First-principles data

## NbO [Pm-3m], Ta substituting for Nb, 1 in 12
PBE results
remark: doubtful: it includes the strain energy of another functional's geometry
ΔE_sub: 0.11 eV

## C15 HfNi2
PBE results
electronic density of states near the Fermi level (within about 0.4 eV): 0.765 states/eV per atom

## In2AlNP2 [P3m1], neutral P-on-N antisite, 24-atom cell, from the pure elements
LDA results
remark: doubtful: it includes the strain energy of another functional's geometry
E_form: -0.31 eV

## Ag4BrClI2 [I4mm], two-dimensional crystal, 2-layer stack
rVV10 results
remark: doubtful
conduction band minimum below the vacuum level: 5.21 eV

## InGaSeTe, sheet
PBE results
remark: doubtful
ionisation energy: 5.83 eV

## boron nitride [P-6m2], two-dimensional crystal, 3-layer stack
HSE06 results
calculated energy gap: 5.74 eV
expt.: BN (P-6m2): optical gap = 5.83 eV (film, 1 layer, UV-vis absorption)

## zirconium titanate [C2/m], substitutional Sb impurity at the Ti site, sublattice concentration 1/6
PBEsol results
ΔE_sub: 6.12 eV

## InAlPSb [P3m1], (11-20) surface, 8.5 Å film
SevenNet-0 (machine-learned potential) results
surface energy γ: 0.28 J/m^2